At the rev-vdW-DF2 level, 1T-CrS₂ (-2.4% [11̄00] uniaxial strain) shows a net magnetic moment of 0.68 μB/atom. According to PBE, Mg₂ZnSTe₂ [P3m1] (remark: doubtful) has a mean electronic relative permittivity of 6.283 and a long-wavelength refractive index (mean over directions) of 2.507. At the PBEsol level, wurtzite ZnTe [P63mc] shows a volume of 27.9 Å³/atom. Experiment gives it a volume of 27.59 Å³/atom (diffraction). According to r2SCAN, LaZnSbO [P4/nmm] has an elastic constant C33 of 84.13 GPa, an elastic constant C44 of 2.57 GPa, a Poisson's ratio (Hill average) of 0.389, a longitudinal speed of sound in a polycrystal of 3.629 km/s, a transverse speed of sound in a polycrystal of 1.550 km/s and an elastic Debye temperature of 187.7 K. According to PBE, HfTi3N4 [C2/m] has a volume of 10.2 Å³/atom. According to PBE+D3(BJ), 1T-SnSSe ((0001) plane strained biaxially by -1.5%) (remark: doubtful) has a hole mass (harmonic mean over directions) of 0.450 m_e. According to PBEsol, Cu3Au-type Pt₃Zn has a density of states within about 0.2 eV of the Fermi level of 0.896 states/eV per atom. According to r2SCAN, WMoGeSi₃ [Amm2] has a lattice constant a of 4.576 Å, a lattice constant b of 4.582 Å, a lattice constant c of 7.908 Å, a density of 8.747 g/cm³ and a mean distance to the nearest neighbour of 2.601 Å. At the r2SCAN level, W₃ReS₈ [P6̄m2] (P = 1.5 GPa) shows a density of states within about 0.4 eV of the Fermi level of 0.233 states/eV per atom. According to PET-OMat-S (machine-learned potential), PbO [P4₂/mmc] has an elastic constant C44 of 17.76 GPa, a Poisson's ratio (Hill average) of 0.338, a longitudinal speed of sound in a polycrystal of 3.048 km/s, a transverse speed of sound in a polycrystal of 1.509 km/s and an elastic Debye temperature of 182.7 K. According to MACE-MPA-0 (machine-learned potential), Si3Ge3N8 [R3] (+4.5% uniaxial strain along [0001]) has a volume of 11.0 Å³/atom. At the PBE level, α-GaPO₄ ((0001) plane strained biaxially by +0.75%) (remark: doubtful: the differences between the cells may be largely numerical noise or rounding) shows a hole mass (harmonic mean over directions) of 6.155 m_e. According to r2SCAN, LaHfNO₂ [I2₁2₁2₁] has a formation energy of -3.21 eV/atom. At the r2SCAN level, PtCo₄Al₇ [Pmmm] shows a density of states within about 0.4 eV of the Fermi level of 0.483 states/eV per atom. According to PBEsol+U, Ba₂TiSnO₆ [Amm2] (+1.6% [001] uniaxial strain) (remark: doubtful) has a hole mass (harmonic mean over directions) of 1.091 m_e. According to LDA, orthorhombic GeSe ((100) biaxial strain, ε∥ = -3%, ε⊥ = 0) has an energy relative to the unstrained cell of 15.15 meV/atom and a mean in-plane stress, positive in tension of -3.979 GPa. At the SevenNet-l3i5 (machine-learned potential) level, CuAlTe2 [R-3m] (remark: without LO-TO splitting) shows a highest zone-center phonon frequency of 238 cm-1. According to PBEsol, Ge₅Si [P3̄m1] ((0001) plane strained biaxially by -1%) (remark: without LO-TO splitting) has a highest zone-center phonon frequency of 395 cm-1. According to AM05, TaSi₂C₃ [P3m1] has a calculated band gap of 0.00 eV. At the MACE-MPA-0 (machine-learned potential) level, Al₂HgSn [Cm] (remark: doubtful) shows a formation energy of 0.12 eV/atom. At the PET-OMat-S (machine-learned potential) level, MgAl [R3̄m] (-1% [11̄00] uniaxial strain) (remark: without LO-TO splitting) shows a highest zone-center phonon frequency of 287 cm-1. At the PBEsol level, Ni₃Cu₃Sn₂ [Pmm2] (uniaxial strain ∥ [001]: +1%, transverse dimensions constant) shows a density of states within about 0.2 eV of the Fermi level of 0.522 states/eV per atom, an energy relative to the unstrained cell of 0.769 meV/atom and a uniaxial stress, positive in tension of 2.054 GPa. According to PBEsol, Pb₃ZnS₄ [R3̄m] (P = 1 GPa) has a calculated band gap of 0.00 eV. At the WC level, AgLuS2 [R-3m] shows a hole mass (harmonic mean over directions) of 0.315 m_e.